First-principles data

## In1 N6 Sc5 (P2/m, No. 10), neutral nitrogen vacancy (V_{N}) (site 4 of 4), 24-atom cell, μi = μi(pure element)
PET-OMat-S (machine-learned potential) results
formation energy: 3.9 eV

## Cd1 Hg1 Se1 Te1(11-20) (R3m, No. 160), 4.6 Å thick
PET-MAD-S 1.6 (machine-learned potential) results
surface energy: 0.2 J/m²

## As3 Ga1 In2(100) (I-4m2, No. 119), 8.4 Å thick
DFT-PBEsol results
electron affinity: 4.0 eV

## Cu1 W1 (P4/mmm, No. 123), neutral hydrogen at an interstitial site (H_{i}), 32-atom supercell
DFT-PBE results
largest shift of a host atom: 0.088 Å

## monoclinic HfO2 (P21/c)
RPBE results
calculated band gap: 4.1 eV
observed: band gap 5.8 eV (monoclinic)

## Bi1 F1 Sr1 Te2, sheet
DFT-r2SCAN results
remark: doubtful: the k-mesh, or the interpolation on it, may be too coarse
calculated widest gap near the Fermi level: 0.746 eV
calculated gap between filled and empty levels: 0.746 eV

## ordered Ge0.5Si2.5N4 (I-4, No. 82), neutral germanium-on-silicon antisite (Ge_{Si}) (site 1 of 2), 28-atom supercell
PBE0@PBE results
calculated widest gap near the Fermi level: 5.894 eV
calculated gap between filled and empty levels: 5.894 eV

## Ba4 Hf2 O12 Pb1 Zr1 (I4/mmm, No. 139)
DFT-PBE results
bulk modulus: 140 GPa

## molybdenum sulfide selenide (P-3m1, No. 164), substitutional bismuth on the molybdenum site (Bi_{Mo}) (next to 6 S), doped with 25% bismuth
DFT (LDA) results
calculated gap between filled and empty levels: 0.000 eV

## Al4GeO8 (C2/m)
LAK results
calculated smallest direct gap: 5.083 eV

## hexagonal zinc(II) selenide(10-10), 10.3 Å thick
DFT-PBE results
calculated band gap: 1.8 eV
observed: bulk ZnSe (wurtzite, P63mc): band gap 2.8 eV (0 K, direct)

## C1 Hf1 N1 Zr1 (R3m, No. 160), substitutional phosphorus on the carbon site (P_{C}), 1 in every 7 substituted
MACE-MPA-0 (machine-learned potential) results
substitution energy: 0.9 eV

## CuPt-ordered InP0.5As0.5(11-20), 4.2 Å thick
DFT-PBE results
ionization potential: 5.2 eV

## ordered Mg0.75Zn0.25O (P4/mmm, No. 123), neutral hydrogen at an interstitial site (H_{i}), 32-atom simulation cell, +1.6% equibiaxial strain parallel to (001)
DFT-PBE results
largest shift of a host atom: 0.324 Å

## strontium hexaboride (Pm-3m, No. 221), substitutional lanthanum on the strontium site (La_{Sr}), 1 in every 8 substituted
PBEsol+D3 results
remark: doubtful: it includes the strain energy of another functional's geometry
substitution energy: -0.7 eV

## Mg1 O2 Sn1 (Pm, No. 6), neutral magnesium vacancy (V_{Mg}) (site 2 of 3), 24-atom cell, μi = μi(pure element)
PBEsol+D3(BJ) results
remark: doubtful: it includes the strain energy of another functional's geometry
formation energy: 5.0 eV

## Co (Fm-3m), (110) surface, 15.0 Å film
DFT-PBE results
mean distance to the nearest neighbour: 2.431 Å
distance between the film's outermost nuclei: 13.44 Å
shortest distance between two atoms: 2.364 Å

## Ge1 Se1 Sn2 Te2(11-20) (P3m1, No. 156), 6.4 Å thick
HSE06@PBE results
electron affinity: 4.0 eV

## iron palladium (R-3m, No. 166)
DFT-PBEsol results
net magnetic moment: 1.6 μB per atom
observed: FePd (alloy, Fm-3m): saturation moment per atom 1.685 μB (magnetic induction)

## Cd2 Hg1 Se1 Te2 (P3m1, No. 156)
DFT-PBEsol results
lowest optical phonon at the zone centre (negative if imaginary): 22.27 cm⁻¹

## Al2PCl2Br (P2/m), Ti substituting for Al (next to 2 Br, 1 Cl and 1 P), 1 in 8
PBE+D3(BJ) results
net spin moment of the cell: 1 μB
largest spin moment on one atom: 0.693 μB

## Co2 Ni1 Si6(100) (Immm, No. 71), 3.8 Å thick
DFT-PBEsol results
surface energy: 1.8 J/m²

## Co3 Fe8 Ni1 (Pm-3m, No. 221), neutral nickel-on-cobalt antisite (Ni_{Co}), 24-atom supercell
DFT-PBEsol results
density of states within about 0.4 eV of the Fermi level: 0.915 states/eV per atom
spin polarisation near the Fermi level: -55.08 %
net spin moment of the cell: 53.09 μB
largest spin moment on one atom: 2.687 μB

## ordered Cd0.5Zn0.5Te(100) (Pmn21, No. 31), 9.0 Å thick
PBE0@PBE results
calculated smallest direct gap: 3.225 eV

## Mg5 O6 Zn1 (Cmmm, No. 65)
DFT-PBEsol results
volume: 9 Å³ per atom

## Cd4 Mg3 (C2/m, No. 12)
DFT (LDA) results
density: 6.178 g/cm³
mean distance to the nearest neighbour: 2.946 Å
lattice constant a: 9.573 Å
lattice constant b: 3.204 Å
lattice constant c: 9.180 Å
β of the conventional cell: 93.95 °

## Ge4 Ta1 W1(100) (Cmmm, No. 65), 7.1 Å thick
DFT-PBEsol results
mean distance to the nearest neighbour: 2.626 Å
distance between the film's outermost nuclei: 5.041 Å
shortest distance between two atoms: 2.542 Å

## Hf1 Se4 Ta1 (C2/m, No. 12), sheet, 2-layer slab
DFT-PBE results
work function: 4.9 eV

## NiPS3 (C2/m)
PBE+D3(BJ) results
remark: not the ground state
volume: 18 Å³ per atom

## Li2 O6 Sb1 Ta1(11-20) (R-3, No. 148), 7.8 Å thick
DFT-PBE results
surface energy: 1.3 J/m²

## O5 S3 W4 (Cm, No. 8), sheet, 1-layer
MACE-MPA-0+D3(BJ) (machine-learned potential) results
cleavage energy: 0.1 J/m²

## Br6 Ca1 Cs1 Rb1 Zn1 (F-43m, No. 216)
PBEsol+U results
mean electron effective mass: 0.30 electron masses